Computed values

DFT (PBEsol) run on chalcopyrite MgGeAs2 finished: crystal density = 4.157 g/cm^3, mean nearest-neighbour distance = 2.483 Å, a-axis lattice constant = 5.973 Å, c-axis length = 11.05 Å, average distance from the Ge site to its 4 nearest neighbors = 2.439 Å
r2SCAN meta-GGA run on LiHf2N3 (P-3m1) finished: crystal density = 9.816 g/cm^3, mean nearest-neighbour distance = 2.177 Å, a-axis lattice constant = 3.206 Å, c-axis length = 7.713 Å, average distance from the Li site to its 6 nearest neighbors = 2.358 Å
BLYP run on Au2PdIn (I-4m2) (remark: doubtful: it includes the strain energy of another functional's geometry) finished: heat of formation = -0.14 eV per atom
rev-vdW-DF2 run on GaS (R3m) finished: volume = 21.7 Å³ per atom; vs measured: GaS (P63/mmc): volume = 21.57 Å³/atom (diffraction)
r2SCAN+SOC run on In3Al2N3P2 (R3m) finished: mean density of states in a window of roughly ±0.2 eV centred on E_F = 0.058 states/eV per atom
evGW@r2SCAN run on Ag2Pb2S3 (C2/m) finished: calculated VBM–CBM gap = 0.98 eV
DFT (PBEsol) run on Cu2CdSiS4 (Pmn21) finished: volume = 18.7 Å³ per atom; vs measured: volume = 19.24 Å³/atom (diffraction)
r2SCAN meta-GGA run on BaPbSO6 (P312), on the lattice of RaPbSO6 finished: lowest zone-center optical phonon frequency (negative if imaginary) = 81.96 cm^-1
r2SCAN meta-GGA run on CoPd3Si8 (Pm-3m) (remark: without LO-TO splitting) finished: highest optical phonon frequency at Γ = 397 cm^-1
r2SCAN+D3(BJ) run on Hf3SnSe8 (P-3m1) finished: heat of formation = -1.23 eV per atom
mBEEF run on TaAlCu4 (F-43m) finished: calculated VBM–CBM gap = 0.00 eV
r2SCAN meta-GGA run on Pb5SnS2Te4 (Pm), -3.6% biaxial strain in the (100) plane, other dimensions held finished: total energy per atom referenced to zero strain = 23.68 meV atom⁻¹, half-trace of the in-plane stress tensor (compression negative) = -3.821 GPa